DFT results

CrN in I4/mmm, -4.5% biaxial strain in the (001) plane by DFT (PBEsol) => electronic DOS in a window of about ±0.4 eV centered on the Fermi energy 0.768 states/eV per atom, highest spin moment of any atom 1.856 μ_B, strain energy 86.59 meV atom⁻¹, average of the two in-plane principal stresses (tension taken as positive) -39.56 GPa; vs observed: unstrained CrN (orthorhombic, Pnma): ordered moment = 2.4 μB (for Cr)
stage-1 EuC₆ by DFT (PBEsol) (remark: doubtful) => electronic DOS in a window of about ±0.4 eV centered on the Fermi energy 0.337 states/eV per atom
Na2Hf3Cl8 in R-3m by DFT (PBEsol) => electronic DOS in a window of about ±0.4 eV centered on the Fermi energy 0.324 states/eV per atom
spinel MgTi₂O₄, -0.8% biaxial strain in the (001) plane by SCAN => electronic DOS in a window of about ±0.4 eV centered on the Fermi energy 0.577 states/eV per atom
Mn5 Si3 in P6₃/mcm, +1.5% biaxial strain in the (0001) plane by DFT (PBEsol) => electronic DOS in a window of about ±0.4 eV centered on the Fermi energy 1.184 states/eV per atom, strain energy 7.353 meV atom⁻¹, average of the two in-plane principal stresses (tension taken as positive) 7.598 GPa
Fe1 Mn7 Ni8 in Fmmm by DFT-LDA => electronic DOS in a window of about ±0.4 eV centered on the Fermi energy 0.934 states/eV per atom, spin polarisation in the vicinity of the Fermi level -42.75 %, highest spin moment of any atom 3.408 μ_B
Cd3 Mn2 Te5 in R3̄m, no spin by r2SCAN meta-GGA => electronic DOS in a window of about ±0.4 eV centered on the Fermi energy 0.574 states/eV per atom
ordered NiGe₀.₂₅Si₀.₇₅ in Cmc2₁, on the lattice of Pt4GeSi3 by DFT (PBE) => electronic DOS in a window of about ±0.4 eV centered on the Fermi energy 0.439 states/eV per atom
C1 Ge2 Si2 Sn1 in P3m1, -3% uniaxial strain along [0001] by WC (remark: doubtful) => electronic DOS in a window of about ±0.4 eV centered on the Fermi energy 0.118 states/eV per atom
Ga2 I1 P1 in P3m1 by rev-vdW-DF2 (remark: doubtful) => electronic DOS in a window of about ±0.4 eV centered on the Fermi energy 0.032 states/eV per atom
B1 Fe1 Ni1 in Amm2, +1.5% uniaxial strain along [001] by DFT (PBE) => electronic DOS in a window of about ±0.4 eV centered on the Fermi energy 0.818 states/eV per atom, spin polarisation in the vicinity of the Fermi level -31.68 %, highest spin moment of any atom 1.912 μ_B, strain energy 1.947 meV atom⁻¹, tension-positive uniaxial stress 4.444 GPa
Al2 C1 N1 Zr4 in P3̄m1 by DFT (PBEsol) => electronic DOS in a window of about ±0.4 eV centered on the Fermi energy 0.377 states/eV per atom
Al1 As4 B3 in Imm2 by rev-vdW-DF2 (remark: doubtful: the average over energy may be far from the value at the Fermi level itself, and can even change the other way) => electronic DOS in a window of about ±0.4 eV centered on the Fermi energy 0.162 states/eV per atom
Ta3Co8Al in C2/m, at 1.5 GPa by PW91 => electronic DOS in a window of about ±0.4 eV centered on the Fermi energy 0.681 states/eV per atom
Au6 Co1 Si1 in P4/mmm, on the lattice of CoPd6Si by DFT-LDA => electronic DOS in a window of about ±0.4 eV centered on the Fermi energy 0.657 states/eV per atom, highest spin moment of any atom 0.711 μ_B
Cu1 Mn1 Sb1 in I4̄m2, +2% uniaxial strain along [110], other dimensions held by DFT (PBE) => electronic DOS in a window of about ±0.4 eV centered on the Fermi energy 0.371 states/eV per atom, highest spin moment of any atom 3.970 μ_B, strain energy 1.993 meV atom⁻¹, tension-positive uniaxial stress 1.887 GPa; vs observed: unstrained Cu1 Mn1 Sb1 (cubic half-Heusler, F-43m): ordered moment = 3.95 μB (for Mn)